CoW4P in P4/mcc, tetragonal; PBE; average volume per atom 14 A^3/atom
ilmenite-type MgGeO3 in R-3, rhombohedral; rigid-ion Morse (force field); average volume per atom 10 A^3/atom; vs experiment: volume = 9.67 Å³/atom (diffraction)
NiCsAs2Te7 in C2, monoclinic; PBE; average volume per atom 36 A^3/atom
TaK3O8 in I-42m, tetragonal, under biaxial strain of +1.6% in the (001) plane, other dimensions fixed; PBEsol (remark: doubtful); directional harmonic mean hole mass ⟨1/m_h*⟩⁻¹ 3.882 m0
NiCs4As2Cl12 in R-3m, rhombohedral; PBEsol; magnetization M 0.1 Bohr magnetons per atom
PdCdO2 in Pmna, orthorhombic; SevenNet-0 (machine-learned potential); formation energy per atom -0.7 eV per atom
Pt3La7 in P63mc, hexagonal; r2SCAN; D(E) averaged from about 0.4 eV below to about 0.4 eV above E_F 1.056 states/eV per atom
NbLi2PO6 in R3, rhombohedral; mBJ (remark: doubtful); directional harmonic mean hole mass ⟨1/m_h*⟩⁻¹ 3.640 m0